Computed values

Task: estimate the DFT (r2SCAN) result for NaCr3V2S8 (Cm).
Answer: net moment 0.50 μB/atom

Task: estimate the DFT (r2SCAN) result for Be2(SO4)F2 (C2).
Answer: net moment 0.00 μB/atom

Q: What does r2SCAN+rVV10 give for LiCuO (P4_2/ncm)?
A: The density is 4.86 g/cm³, the energy above competing phases is 53 meV/atom and the cohesive energy is 4.13 eV/atom.

Task: estimate the DFT (r2SCAN) result for KNiCuP2 (P4/nmm).
Answer: theoretical band gap 0.00 eV

Q: What does DFT (r2SCAN) give for LiMn2F5 (I-42m)?
A: The volume is 11.7 Å³/atom.

Q: What does DFT (PBE) give for K4Mn3F12 (I4/mmm)?
A: The energy of formation is -2.64 eV/atom.

Q: What does r2SCAN+rVV10 give for Tl2BaPbSe4 (I222)?
A: The energy of formation is -0.91 eV/atom.

Task: estimate the hybrid DFT (HSE06) result for Li9Fe5O14 (C2).
Answer: band gap by HSE06 1.37 eV

Q: What does r2SCANh give for Cs2NaMoF6 (Fm-3m)?
A: The energy of formation is -3.00 eV/atom.

Task: estimate the r2SCAN+rVV10 result for Sr2TeBr2 (P-3m1).
Answer: density 4.40 g/cm³, energy above competing phases 29 meV/atom and cohesive energy 4.11 eV/atom

Task: estimate the DFT (r2SCAN) result for the (110) surface of NbTc (Pm-3m).
Answer: work function 4.55 eV

When HgPSe3 (C2/c) is measured, the volume is 25.06 Å³/atom (diffraction).
Task: estimate the r2SCAN+rVV10 result for HgPSe3 (P-31m).
Answer: volume 25.5 Å³/atom